Computed values

Calculations on Hf2IrAl3 [R-3m] with OFR2 yield a cell volume per atom of 16.4 Å³ per atom.
With LDA, we obtain for Y2CSe [#194] a density of states N(E) averaged over approximately E_F ± 0.2 eV of 0.060 states/eV per atom.
Calculations on RuPtCoNi5 [#123] with WC yield a net magnetic moment μ of 0.55 μB/atom.
Calculations on HgGa4P4Te [#160] (-1.2% (0001) biaxial strain) with r²SCAN+rVV10 yield a calculated band gap of 0.00 eV.
With r²SCAN+SOC, we obtain for CuBiOTe [#129] (under uniaxial strain of +0.75% in the [100] direction) a density of states N(E) averaged over approximately E_F ± 0.2 eV of 0.102 states/eV per atom.
Calculations on CaMg2NP [#123] with LDA yield a formation energy per atom of -1.01 eV atom⁻¹.
Calculations on TaIrSi [#216] with BLYP yield a formation energy per atom of -0.74 eV atom⁻¹.
Calculations on Y4Zr3ScP4 [C2/m] with r²SCAN yield an average distance from Sc to its 8 nearest neighbors of 2.845 Å and an average distance from Zr to its 8 nearest neighbors of 2.842 Å.
Calculations on NbZn2Mg [#123] with SevenNet-l3i5 (machine-learned potential) yield a K_0 of 102 GPa.
With HSE06, we obtain for NbWGeC3 [#156] a calculated band gap of 0.00 eV.
With SCAN+rVV10, we obtain for NiCuSb2 [P-3m1] (+1% biaxial strain in the (11-20) plane) a density of states N(E) averaged over approximately E_F ± 0.2 eV of 0.357 states/eV per atom, an average electron speed at the Fermi level of 7.762 10⁵ m/s, an E(ε) − E(0) of 1.514 meV/atom and an average in-plane stress (σ_xx + σ_yy)/2 (tensile > 0) of 1.605 GPa.
Calculations on Ba2CuTeO6 [#139] with SevenNet-l3i5 (machine-learned potential) yield a lowest zone-centre optic mode frequency (negative when imaginary) of -53.86 cm^-1.
With HSE06, we obtain for TaTiMo2 [#12] a formation energy per atom of -0.05 eV atom⁻¹.
Calculations on InGa2N2As [Imm2] with MACE-MPA-0 (machine-learned potential) (remark: doubtful: it relaxed to a cell whose proportions differ from the given one's by over 8%) yield a formation energy per atom of -0.13 eV atom⁻¹.
With vdW-DF3-opt1, we obtain for WRu3Al2 [#123] a density of states N(E) averaged over approximately E_F ± 0.2 eV of 0.544 states/eV per atom.
Calculations on BaYF5 [#123] (-2.25% (001) biaxial strain) with HSE06 yield a calculated smallest direct gap of 8.727 eV.
Calculations on CoAsO4 [C2/m] with r²SCAN+D3(BJ) yield a lattice parameter a of 10.21 Å, a length of lattice vector b of 2.824 Å, a c-axis lattice parameter of 4.839 Å, a mass density of 5.321 g/cm^3, an average nearest-neighbour interatomic distance of 1.849 Å and an angle β between the conventional lattice vectors a and c of 117.7 deg.
With r²SCAN, we obtain for CuInS2 [#160] a formation energy per atom of -0.59 eV atom⁻¹. Measurements on CuInS2 (I-42d) find a formation enthalpy of -221.7 kJ/mol, or -0.5744 eV/atom.
Calculations on ScTiPd4Al2 [#123] with HSE06 yield a density of states N(E) averaged over approximately E_F ± 0.2 eV of 0.395 states/eV per atom.
Calculations on Hf2TaRu [#123] with GGA-PBEsol yield a c13 of 129.4 GPa, a c33 of 234.4 GPa, a c44 of 92.54 GPa, a Drude ħω_p (rms average over x, y and z) of 5.593 eV, an intraband plasma energy for polarisation parallel to the basal plane of 6.202 eV and a Drude plasma energy ħω_p along the c axis of 4.112 eV.
With MACE-MPA-0 (machine-learned potential), we obtain for Co5Al4Ge [#123] (under uniaxial strain of +0.5% in the [001] direction) (remark: without LO-TO splitting) an ω_max(Γ) of 370 cm^-1.
With HSE06, we obtain for Mg2ScPd2 [#12] (under uniaxial strain of -0.8% in the [001] direction) a lowest zone-centre optic mode frequency (negative when imaginary) of 78.87 cm^-1.
Calculations on chalcopyrite CuGaTe2 with SCAN+rVV10 yield a calculated band gap of 0.46 eV. As measured, it has a band gap of 1.2 eV (chalcopyrite, 300 K).
With GGA-PBEsol, we obtain for Ba4Pd2CuAuP4 [#44] a K_0 of 72 GPa.